Simulation summary

r²SCAN predicts that In₅RhCe (P4/mmm) ((001) plane strained biaxially by -3.6%) has a net moment of 0.2 μB/atom.

TASK predicts that NiTiSi (F4̄3m) has a calculated band gap of 1.0 eV.

GGA-PBEsol gives orthorhombic ZnGeN2 (Pna21) (+3% biaxial strain in the (001) plane, other dimensions held) a mean distance to the nearest neighbour of 1.941 Å, a shortest distance from Zn to its first shell of neighbours of 2.061 Å and a longest distance from Zn to its first shell of neighbours of 2.101 Å.

TPSS gives IrRu₅ (P6̄m2) (remark: doubtful: it includes the strain energy of another functional's geometry) an energy of formation of 0.0 eV/atom.

GGA-PBEsol gives SnHf₄GeSi₂O₁₆ (P4̄m2) a lattice constant a of 6.643 Å, a lattice constant c of 6.240 Å, a density of 7.340 g/cm³, a mean distance to the nearest neighbour of 1.796 Å, a shortest distance from O to its first shell of neighbours of 1.643 Å and a longest distance from O to its first shell of neighbours of 2.381 Å.

HSE06@PBE predicts that MoW₂O₉ (Cmmm) has a calculated band gap of 1.9 eV.

As measured, unstrained Rb2SiF6 (Fm-3m) has a highest zone-centre phonon of 732 cm⁻¹ (powder, infrared absorption in Nujol mull). GGA-PBEsol gives Rb₂SiF₆ (Fm3̄m) (+1% uniaxial strain parallel to [111]) (remark: without LO-TO splitting) a top optical phonon of 714 cm-1.

PET-OMat-S (machine-learned potential) gives CoFeGeSi (P2₁) a shear modulus (Hill average) of 93.75 GPa, a Young's modulus (Hill average) of 238.9 GPa, a Poisson's ratio (Hill average) of 0.274, a longitudinal speed of sound in a polycrystal of 6.285 km/s, a transverse speed of sound in a polycrystal of 3.506 km/s and an elastic Debye temperature of 511.5 K.

revPBE gives Al2PAs (R-3m) a density of states within about 0.2 eV of the Fermi level of 0.330 states/eV per atom and a mean Fermi velocity of 6.995 10⁵ m/s.

SevenNet-0 (machine-learned potential) predicts that Al₂LuScS₆ (P2₁/c) has a lowest optical phonon at the zone centre (negative if imaginary) of 27.38 cm⁻¹.

When TiSrO3 (cubic perovskite, Pm-3m) is measured, the highest zone-centre phonon is 546 cm⁻¹ (earlier experimental reports). PET-OMat-S (machine-learned potential) predicts that tetragonal TiSrO₃ (I4/mcm) (remark: without LO-TO splitting) has a top optical phonon of 791 cm-1.

MEAM (force field) predicts that CuCo (P6₃/mmc) (remark: without LO-TO splitting) has a top optical phonon of 229 cm-1.

HSE06 gives BiMg₃PAs₂ (P6̄m2) (at 0.5 GPa) a calculated band gap of 0.0 eV.

GGA-PBEsol gives ordered Ge₀.₅Sn₂.₅N₄ (F4̄3m) (-1.5% uniaxial strain parallel to [001]) a mean electron mass of 0.11 m_e.

PBE+U gives CrLuO₃ (Pnma) an energy of formation of -3.3 eV/atom.

r²SCAN predicts that AlNb₂C MAX phase (P6₃/mmc) has a volume of 15 Å³/atom.

LDA predicts that Pd₂Co₃ (I4/mmm) (↑↓↑↓ spin stacking of (100) planes) has a density of states within about 0.4 eV of the Fermi level of 1.745 states/eV per atom and a largest spin moment on one atom of 1.812 μB.

r²SCAN predicts that ordered Hf₀.₂₅Ti₀.₇₅N (C2/m) ((001) plane strained biaxially by +3%) has a longest distance from N to its first shell of neighbours of 2.228 Å and a strain normal to the (001) plane of -1.815 %.

rev-vdW-DF2 predicts that GaBNP (P3m1) (at 2 GPa) has a volume of 13 Å³/atom.

vdW-DF-cx predicts that LiSbS3 (R3c) has a hole mass (harmonic mean over directions) of 0.785 m_e.

GGA-PBE predicts that ZrSi₃C₂Ge₂ (Cmm2) (at 5 GPa) has a volume of 16 Å³/atom.

GGA-PBEsol gives Ag2Ge2O3 (R-3m) (at 4.5 GPa) a lowest optical phonon at the zone centre (negative if imaginary) of -127.5 cm⁻¹.

When ZnO (P63mc) is measured, the volume is 11.80 Å³/atom (diffraction). r²SCAN+D3(BJ)-ATM gives ZnO (P4₂/mnm) a volume of 12 Å³/atom.

In experiments on unstrained BP (F-43m), the volume is 11.68 Å³/atom (diffraction). GGA-PBEsol predicts that cubic BP (-1.5% uniaxial strain parallel to [111]) has a volume of 11 Å³/atom.

LDA predicts that Ge₃C₂ (Imm2) (at 8 GPa) has a density of states within about 0.2 eV of the Fermi level of 0.129 states/eV per atom.

r²SCAN predicts that Ta₄C₃Si (P6₃/mmc) has a density of states within about 0.4 eV of the Fermi level of 0.346 states/eV per atom.

PBE+D3(BJ) gives BiSbTe₃ (R3m) (+1.5% uniaxial strain parallel to [112̄0]) a mean transverse strain of -0.489 %.

GGA-PBE gives Sn3SiO8 (Immm) (+0.75% biaxial strain in the (001) plane) a mean electron mass of 0.16 m_e.

SevenNet-l3i5 (machine-learned potential) gives Ni₂ZrCoSi₄ (Pm) (remark: doubtful: it relaxed to a cell whose proportions differ from the given one's by over 8%) a bulk modulus of 155 GPa.

SCAN gives CaZnNI (R3m) (remark: doubtful: it includes the strain energy of another functional's geometry) an energy of formation of -0.7 eV/atom.

r²SCAN gives Au₂PbO₄ (I4₁/a) (remark: doubtful) an energy of formation of -0.6 eV/atom.

revTPSS gives Pt₂Ir (Immm) ((001)-plane biaxial strain: +3%, cell clamped out of plane) (remark: doubtful: the average over energy may be far from the value at the Fermi level itself, and can even change the other way) a density of states within about 0.2 eV of the Fermi level of 1.838 states/eV per atom.